compound; symmetry; functional; average volume per atom [Å³/atom]; experiment
LaAgSe2; P-42_1m, #113; r2SCAN+rVV10; 27.5; -
LiCaN4; P4/mmm; r²SCAN; 11.6; -
CaMg5Pd; Cmcm; r²SCAN; 22.7; -
SiS2; P42/nmc; r2SCAN+rVV10; 20.9; SiS2 (I-42d): volume 21.34 Å³/atom (diffraction)
VFeNi2B3; Pnma, #62; r²SCAN; 8.7; -
AgGaAl; P3m1, #156; r²SCAN; 16.7; -
Cs2W6Br3Cl11; P31c, #159; r²SCAN; 29.7; -
SrB4S7; Pmn2_1, #31; r²SCAN; 16.2; -
RbAuH3; I4/mmm, #139; r2SCAN+rVV10; 15.5; -
Mo3N2; R-3m; GGA-PBEsol; 11.0; -
MnTi2GeO6; R3, #146; r2SCAN+U; 11.7; -
Ge2Te3; P-31m, #162; optB86b-vdW; 29.4; -
C49 HfSi2; Cmcm; r2SCAN+D4; 16.1; volume 16.23 Å³/atom (diffraction)
SrSnF4; P4/nmm, #129; r²SCAN; 15.9; -
Cu3BeTe4; I-42m, #121; r2SCAN+rVV10; 23.9; -
TaAu2; Cmcm, #63; r2SCAN+rVV10; 17.0; -